crystal, symmetry, system, observed, theory, remark, result
Ca2RuCrO6 (calcium ruthenium chromium oxide), #123, -, -, DFT (r2SCAN), -, largest spin moment on one atom 2.590 μB
In2ScAlN4 (indium scandium aluminum nitride), #8, -1% strain applied along the [100] axis, -, r²SCAN+rVV10, -, volume 13.8 Å³/atom
ordered Si0.5Ge0.5, #156, "(0001) biaxial strain, ε = +3%", -, MACE-MPA-0 (machine-learned potential), -, lowest optical phonon at the zone centre (negative if imaginary) 63.10 cm⁻¹
LaLuTa2O8, C2, -1.2% biaxial strain in the (100) plane, -, DFT-PBE, -, mean electron mass 1.37 m_e
Ta2PdS6 (tantalum palladium sulfide), #12, -, -, PBE+D3(BJ), -, energy of formation -0.95 eV/atom
HfVN2, P4/mmm, no spin, -, DFT (LDA), doubtful: it includes the strain energy of another functional's geometry, energy relative to the ferromagnetic start -6.72 meV per V atom
Cr3B4 (chromium boride), #71, "(100) biaxial strain, ε = +4.5%", unstrained Cr3B4 (Immm): volume 8.20 Å³/atom (diffraction), PET-MAD-S 1.6 (machine-learned potential), -, volume 8.4 Å³/atom
AgAlPt3O8 (silver aluminum platinum oxide), #160, -, -, DFT-PBEsol, -, lattice constant a 6.106 Å; lattice constant c 14.15 Å; density 9.246 g/cm³; mean distance to the nearest neighbour 1.998 Å; shortest distance from Al to its first shell of neighbours 1.948 Å; longest distance from Al to its first shell of neighbours 2.160 Å
GaAlNP, #156, -, -, DFT-PBEsol, -, shear modulus (Hill average) 48.43 GPa; Young's modulus (Hill average) 126.6 GPa; elastic constant C11 159.1 GPa; elastic constant C12 84.03 GPa; elastic constant C13 64.18 GPa; elastic constant C33 254.8 GPa
Ga4Al2P5Sb, #8, "(010) biaxial strain, ε = -1.6%", -, DFT-PBEsol, -, "hole mass (harmonic mean over directions) 0.204 m_e; energy relative to the unstrained cell 6.003 meV/atom; mean in-plane stress, positive in tension -2.730 GPa"
Cd2MgS3 (cadmium magnesium sulfide), #156, "(0001) biaxial strain, ε = +2.4%", -, DFT-PBEsol, -, volume 24.7 Å³/atom
ordered Ge0.5Si0.5O2, #65, +2% strain applied along the [100] axis, -, DFT-PBE, -, longest distance from O to its first shell of neighbours 1.967 Å; mean transverse strain -0.207 %
Sc3Co6Ga5 intermetallic, #59, -, -, DFT-PBE, -, volume 14.3 Å³/atom
CaMnP2O7, P-1, -, -, PBE+U, -, largest spin moment on one atom 4.670 μB
Ta2HfN3, P-6m2, -, -, PET-OMat-S (machine-learned potential), -, volume 11.3 Å³/atom
CrFeTeO6, #102, -, -, PBE+U, -, largest spin moment on one atom 4.320 μB
SrCaZr2O6 (strontium calcium zirconium oxide), #25, -, -, DFT-PBEsol, -, calculated smallest direct gap 3.623 eV
ordered MnS0.5Se0.5, #12, -, -, DFT (LDA), -, largest spin moment on one atom 3.856 μB; hole mass (harmonic mean over directions) 0.214 m_e
HfSn3O8 (hafnium tin oxide), #12, -, -, r²SCANh, -, calculated band gap 3.28 eV
AgCoAl intermetallic, #107, "(001) biaxial strain, ε = +3%", -, MACE-MPA-0 (machine-learned potential), without LO-TO splitting, top optical phonon 262 cm-1
Nb5N6, P63/mcm, "+3% biaxial strain in the (11-20) plane, other dimensions held", -, DFT (LDA), doubtful, density of states within about 0.4 eV of the Fermi level 0.304 states/eV per atom
CoRuAl2 intermetallic, #123, +3% strain applied along the [001] axis, -, MACE-MPA-0 (machine-learned potential), -, volume 12.9 Å³/atom
ZrCdH3, Cmcm, -, -, SevenNet-l3i5 (machine-learned potential), -, shear modulus (Hill average) 20.73 GPa; Young's modulus (Hill average) 55.93 GPa
Pb2ZrHfO6, P4mm, -, -, MACE-MPA-0 (machine-learned potential), without LO-TO splitting, top optical phonon 736 cm-1